[PBE+D3(BJ)] triclinic Re3Se4Cl (#2), 2D form, 2-layer: valence band maximum below the vacuum level = 6.26 eV
[DFT (PBEsol)] tetragonal Ta2NbC3(001) slab (#139), 20.0 Å thick film: work function φ = 3.84 eV
[rev-vdW-DF2] TaNbC (P3m1): computed bandgap = 0.00 eV
[r2SCAN+D3(BJ)] Bi3Sb3Se4Te5 (P1), neutral Se interstitial, 30-atom cell: computed maximum bandgap in the neighbourhood of the Fermi energy = 0.430 eV, computed gap between the highest occupied and lowest unoccupied levels = 0.430 eV
[LAK] orthorhombic ScHO2 (#36), 2D form, 2-layer: E_vac − E_CBM = 0.82 eV
[DFT (PBEsol)] hexagonal MoN (#194), neutral V(Mo) (site 2 of 2), 32-atom simulation cell, N-rich chemical potentials: formation energy E_f = -0.84 eV
[HSE06@PBE] cubic KNaGeF6 (#216), O(F), doped with 4.17% oxygen (remark: doubtful): computed maximum bandgap in the neighbourhood of the Fermi energy = 3.874 eV
[DFT (r2SCAN)] orthorhombic ScAlNb2O8 (#21): density = 4.340 g/cc, average nearest-neighbor distance = 1.947 angstrom, lattice parameter a = 5.469 angstrom, lattice constant b = 9.847 angstrom, unit-cell parameter c = 5.481 angstrom, mean Al–neighbor distance (6 nearest neighbors) = 1.953 angstrom
[DFT (PBE)] orthorhombic HfTiCSi (#26): mean atomic volume = 13.3 Å³ per atom
[DFT (PBE)] monoclinic CsRb(010) slab (#11), 16.8 Å thick film: work function φ = 0.67 eV
[DFT (r2SCAN)] orthorhombic AuCuAl4 (#67) (remark: doubtful): density of states N(E) averaged over approximately E_F ± 0.4 eV = 0.313 states/eV per atom
[PBE+D3(BJ)] trigonal GaAlInP3 (#156), Hg(Al), 1 in every 4 substituted (remark: doubtful: it includes the strain energy of another functional's geometry): substitution energy = 2.17 eV
[PET-OMat-S (machine-learned potential)] Pt2Ni3 (C2/m): mean atomic volume = 12.9 Å³ per atom
[DFT (PBEsol)] monoclinic Sr3Ca4 (#8): lattice parameter a = 6.942 angstrom, lattice constant b = 4.006 angstrom, unit-cell parameter c = 22.86 angstrom, density = 2.221 g/cc, average nearest-neighbor distance = 3.930 angstrom, mean Ca–neighbor distance (12 nearest neighbors) = 3.969 angstrom
[DFT (PBEsol)] 4H-ZnSe (P63mc), (10-10) surface, 6.9 Å film: valence band maximum below the vacuum level = 5.62 eV [experiment: ZnSe (F-43m): ionisation energy = 6.82 eV (vacuum-cleaved surface)]
[DFT (r2SCAN)] tetragonal LuNi2Ge2(100) slab (#139), 8.1 Å thick film: density of states N(E) averaged over approximately E_F ± 0.2 eV = 0.557 states/eV per atom
[DFT (r2SCAN)] cubic CuGeAs (#216), neutral N(i), 24-atom cell, chemical potentials of the pure elements (remark: doubtful: it includes the strain energy of another functional's geometry): formation energy E_f = 2.21 eV
[DFT (PBEsol)] CdZnO2 (P4/mmm): mean atomic volume = 11.6 Å³ per atom
[DFT (PBE)] orthorhombic HfZr3O8 (#38), neutral V(O) (site 1 of 6), 24-atom simulation cell: computed maximum bandgap in the neighbourhood of the Fermi energy = 2.823 eV, computed gap between the highest occupied and lowest unoccupied levels = 1.058 eV
[DFT (PBE)] chalcopyrite CdSiAs2(110) slab, 8.5 Å thick film: computed bandgap = 0.83 eV [experiment: bulk CdSiAs2 (I-42d): band gap = 1.55 eV]
[PBE+D3(BJ)] Bi2Sb2STe2Se3 (Cm): density = 6.907 g/cc, average nearest-neighbor distance = 2.878 angstrom, lattice parameter a = 19.42 angstrom, lattice constant b = 4.141 angstrom, unit-cell parameter c = 7.159 angstrom, angle between the a and c axes of the conventional cell = 97.89 degrees
[r2SCAN+D4] monoclinic Cd8S4Se3Te (#6): mean atomic volume = 27.5 Å³ per atom
[DFT (r2SCAN)] monoclinic In3AlN4 (#6): lattice parameter a = 5.552 angstrom, lattice constant b = 3.417 angstrom, unit-cell parameter c = 5.969 angstrom
[PET-OMat-S (machine-learned potential)] Cr4MnVO8 (F-43m) (remark: not the ground state): B_0 = 153 GPa